Simulation summary

When GaSe (P63/mmc) is measured, the band gap is 2.0 eV. According to HSE06, beta-GaSe (space group P63/mmc) has a theoretical Eg of 1.90 eV.
According to r2SCAN, Ir2BeGa (space group Fm-3m) has a theoretical Eg of 0.00 eV.
At the HSE06 with spin-orbit coupling level, BaBiO2Cl (space group Cmcm) shows a difference between the direct and fundamental band gaps (HSE06+SOC) of 0.03 eV and a HSE06 band gap reduction due to spin-orbit coupling of 0.29 eV.
According to r2SCAN, Ni3Sn-type LaAl3 (space group P63/mmc) has an atomic volume of 22.4 Å^3/atom.
According to r2SCAN, Hf3Ga (space group P6_3/mmc) has a density ρ of 12.62 g/cm^3, an E_hull (compound itself excluded from the hull) of 112 meV atom⁻¹, a cohesive energy (E_coh) of 5.72 eV/atom and a density of states at the Fermi level of 0.61 per eV per atom.
According to rev-vdW-DF2, ScOCl (space group R-3m) has a magnetic moment of 0.00 μ_B/atom.
At the the learned potential PET-MAD, at its own relaxed structure and not DFT's level, CaPdAsP (space group Ama2) shows a volume V after geometry optimisation with a machine-learned force field of 21.01 Å^3/atom, a MLIP formation energy (MLIP-relaxed structures) of -0.857 eV/atom and a MLIP energy above competing phases (MLIP-relaxed structures) of 55 meV atom⁻¹.
According to r2SCAN+rVV10, LiLa3S4 (space group Pm-3m) has a magnetic moment of 0.00 μ_B/atom.
At the DD-r2SCANH with spin-orbit coupling level, Th2COF2 (space group R3m) shows an excess of the smallest direct bandgap over the fundamental bandgap at the DD-r2SCANH level of 0.34 eV.
According to a learned potential, harmonic, on a structure that the potential relaxed and DFT didn't, K2Sn2O3 (space group R32) has a lowest Γ-point optical phonon frequency from a machine-learned potential (negative if imaginary) of 36 cm^-1, a MLIP highest zone-center phonon frequency without the non-analytical correction of 728 cm^-1, a lowest cell-doubling zone-boundary phonon frequency (MLIP, imaginary modes shown as negative) of 17 cm^-1, a wavenumber of the largest imaginary mode from a machine-learned force field (written as negative, 0 if absent) of 0 cm^-1, a highest phonon frequency from a machine-learned interatomic potential of 768 cm^-1 and a ⟨ωph⟩ (ML potential) of 222 cm^-1.
At the PBEsol level, Th3PtCd5 (space group P-62m) shows an atomic volume of 24.0 Å^3/atom.
Experiment gives RbMnSb (P4/nmm) a volume of 31.60 Å³/atom (diffraction). According to r2SCAN, RbMnSb (space group P4/nmm) has an atomic volume of 31.9 Å^3/atom.